rock-salt CaS [Fm-3m], -0.75% biaxial strain in the (001) plane / PBE0 / computed bandgap energy 4.23 eV; vs observed: unstrained CaS (Fm-3m): band gap 4.4 eV (indirect)
rock-salt strontia [Fm-3m, No. 225], -3% isotropic strain within the (001) plane / PET-OMat-S (machine-learned potential) / energy difference ΔE with respect to the unstrained lattice 20.18 meV per atom / average in-plane stress (tensile positive) -6.612 GPa
Ga2AlPSb2 [I-4m2] / DFT-PBEsol / lowest zone-center optical phonon frequency (negative if imaginary) 53.01 cm-1 / average lattice thermal conductivity at 300 K 16.42 W m⁻¹ K⁻¹ / in-plane (⊥ c) lattice thermal conductivity at 300 K 19.15 W m⁻¹ K⁻¹ / average κL at 300 K (isotopically pure) 16.76 W m⁻¹ K⁻¹
HfWAlC [P-6m2] / DFT-r2SCAN / a-axis length 3.119 angstrom / c-axis lattice parameter 13.87 angstrom / volumetric mass density 11.41 g/cc / average nearest-neighbour interatomic distance 2.344 angstrom
boron antimonide (BSb) [F-43m, No. 216] / PET-OMat-S+D3(BJ) (machine-learned potential) / mean atomic volume 17.8 Å^3/atom
fluorite-type platinum dialuminide, +2.4% isotropic strain within the (110) plane / SevenNet-l3i5 (machine-learned potential) / mean atomic volume 17.6 Å^3/atom; vs observed: unstrained PtAl2 (Fm-3m): volume 17.20 Å³/atom (diffraction)
AlBPSb [P3m1, No. 156] / MACE-MPA-0 (machine-learned potential) / lowest zone-center optical phonon frequency (negative if imaginary) 100.9 cm-1
In3P2Sb [Imm2, No. 44] / DFT-PBEsol / computed bandgap energy 0.00 eV